In the lab, unstrained BaTiO3 (cubic perovskite, Pm-3m) shows a bulk modulus of 200 GPa. According to r²SCAN, BaTiO3 (Pm-3m) (in the BaTaO3 lattice) has a compression modulus of 129 GPa.
At the SCAN level, Na3AuO (Pm-3m) shows a compression modulus of 37 GPa.
According to MACE-MPA-0 (machine-learned potential), FePd (R-3m) has a compression modulus of 164 GPa.
At the GGA-PBEsol level, Sc3GaC (Pm-3m) shows a compression modulus of 108 GPa.
At the EAM (force field) level, Mg2AuCu3 (R-3m) shows a compression modulus of 102 GPa.
According to PET-OMat-S (machine-learned potential), TaTe4 (P4/mcc) has a compression modulus of 31 GPa.
According to PET-MAD-S 1.6 (machine-learned potential), VGeSi (I4mm) has a compression modulus of 156 GPa.
In experiments on GeTe (R3m), the bulk modulus is 49.9 GPa. According to PET-MAD-S 1.6 (machine-learned potential), cubic GeTe (Fm-3m) has a compression modulus of 49 GPa.
According to PET-MAD-S 1.6 (machine-learned potential), vacancy-ordered double perovskite Cs2SnCl6 has a compression modulus of 12 GPa.
At the EAM (force field) level, TiMo6 (Fmmm) shows a compression modulus of 230 GPa.
At the GGA-PBE level, SnC3 (P-4m2) shows a compression modulus of 197 GPa.
At the MACE-MPA-0 (machine-learned potential) level, Mn3FeGe4 (R3) shows a compression modulus of 108 GPa.
At the PET-MAD-S 1.6 (machine-learned potential) level, CaZnBiF (P4/nmm) (remark: doubtful: the cell is unstable against strain in DFT) shows a compression modulus of 48 GPa.
At the MACE-MPA-0 (machine-learned potential) level, InBNAs (P3m1) shows a compression modulus of 73 GPa.
As measured, ZnSiO3 (R-3) has a bulk modulus of 216 GPa (powder, static compression to 12 GPa). According to SevenNet-0 (machine-learned potential), ilmenite-type ZnSiO3 has a compression modulus of 180 GPa.
At the AM05 level, SnAs (Fm-3m) (on the lattice of SnP) shows a compression modulus of 114 GPa.
Measurements on Se (P3121) find a bulk modulus of 9.1 GPa (hexagonal, 298 K). At the PET-MAD-S 1.6+D3(BJ) (machine-learned potential) level, Se (P3121) (remark: doubtful: it relaxed to a cell whose proportions differ from the given one's by over 8%) shows a compression modulus of 13 GPa.
Experiment gives unstrained ZnSe (F-43m) a bulk modulus of 61.8 GPa. According to GGA-PBE, ZnSe (P63mc) (on the lattice of ZnS) has a compression modulus of 108 GPa.
According to GFN1-xTB (tight binding), CoNi3GeSi3 (Pm) (remark: doubtful: it relaxed to a cell whose proportions differ from the given one's by over 8%) has a compression modulus of 107 GPa.
At the PET-OMat-S (machine-learned potential) level, HfW3Si3Ge (Pm) shows a compression modulus of 196 GPa.
At the PET-MAD-S 1.6 (machine-learned potential) level, B4PN3 (P-43m) shows a compression modulus of 271 GPa.
As measured, Lu2O3 (Ia-3) has a bulk modulus of 144 GPa (powder, equation of state). At the MACE-MPA-0 (machine-learned potential) level, hexagonal Lu2O3 shows a compression modulus of 165 GPa.
At the PET-MAD-S 1.6 (machine-learned potential) level, SnZrO3 (Pm-3m) (at 5 GPa) shows a compression modulus of 186 GPa.
At the GGA-PBE level, AlGaN2 (P3m1) shows a compression modulus of 183 GPa.